HSE06@PBE predicts that double perovskite Cs2AgInF6 (space group #225) (+1.5% uniaxial strain along [001]) has a calculated energy gap of 4.00 eV.

DFT-PBEsol predicts that Ca2HfSnO6 (space group #107) (at 6 GPa) has a calculated energy gap of 3.73 eV.

HSE06@PBE predicts that BaMgSe2O7 (space group #40) has a calculated energy gap of 2.20 eV.

HSE06@PBE predicts that YInSi2O7 (space group C2) has a calculated energy gap of 5.50 eV.

DFT (LDA) predicts that MnFe5 (space group #164) (+1.5% biaxial strain in the (0001) plane) has a calculated energy gap of 0.00 eV.

DFT-r2SCAN predicts that GaAlSb2 (space group Cm) (+1.12% shear strain between [100] and [010]) has a calculated energy gap of 0.00 eV.

DFT-PBE predicts that BaFe2HfO6 (space group #123) has a calculated energy gap of 0.00 eV.

rev-vdW-DF2 gives 1T-PtS2 (space group #164) (-3.6% biaxial strain in the (0001) plane) a calculated energy gap of 0.74 eV. Experimentally, unstrained PtS2 (P-3m1) has a band gap of 0.7 eV (powder, quoted from Hulliger).